DFT results

rev-vdW-DF2 predicts that monoclinic MgGeO2 (C2/m, monoclinic) has an a of 4.325 angstrom, a lattice parameter b of 4.233 angstrom, a c-axis lattice parameter of 10.66 angstrom, a density ρ of 4.388 g/cm3, an average nearest-neighbor distance of 2.043 angstrom and a lattice angle β of the conventional cell of 91.88 °.
r²SCAN predicts that rhombohedral Ca6MgTl (R-3m, rhombohedral) (under biaxial strain of +3% in the (0001) plane) has a near-Fermi-level density of states (DOS, window half-width ≈ 0.2 eV) of 0.683 states/eV per atom, a strain energy of 9.813 meV per atom and a mean in-plane stress σ_∥ (positive = tensile) of 1.519 GPa.
PBEsol+D3(BJ) gives wurtzite CdTe (P6_3mc, hexagonal) (B4-type starting model) a volume of 33.2 A^3/atom. Measurements on CdTe (F-43m) find a volume of 34.01 Å³/atom (diffraction).
PET-OMat-S (machine-learned potential) predicts that tetragonal ordered CeTe0.5S0.5 (P4/mmm, tetragonal) (under biaxial strain of -1% in the (100) plane) has a strain energy of 1.635 meV per atom and a mean in-plane stress σ_∥ (positive = tensile) of -0.947 GPa.
GGA-PBEsol predicts that trigonal MnCoNi (P3m1, trigonal) (under biaxial strain of +1.5% in the (0001) plane) has a strain component in the direction normal to (0001) of -0.711 %.
GGA-PBE predicts that trigonal GaAl2 (P-3m1, trigonal) (uniaxially strained by +3% along [0001], zero transverse strain) has a lowest zone-centre optic mode frequency (negative when imaginary) of 53.72 cm-1.
GGA-PBE predicts that tetragonal Fe3Co3Cd2C2 (P4mm, tetragonal) has a calculated band-gap energy of 0.00 eV.
PW91 gives NiAsO3 (R3c) (remark: not the ground state) a calculated band-gap energy of 0.00 eV.
WC predicts that Cu3Au-type TiZn3 has a volume of 14.2 A^3/atom. Measurements on TiZn3 (Pm-3m) find a volume of 15.20 Å³/atom (diffraction).
SevenNet-0 (machine-learned potential) gives hexagonal Zr2TaC (P6_3/mmc, hexagonal) a lowest zone-centre optic mode frequency (negative when imaginary) of 13.35 cm-1.
TPSS gives CsCl-type NiSi (remark: doubtful: it includes the strain energy of another functional's geometry) an energy relative to the P213 phase of 108.7 meV per atom.
PET-OMAD-S (machine-learned potential) predicts that trigonal NbMoN2 (P-3m1, trigonal) (remark: without LO-TO splitting) has an ω_max(Γ) of 585 cm-1.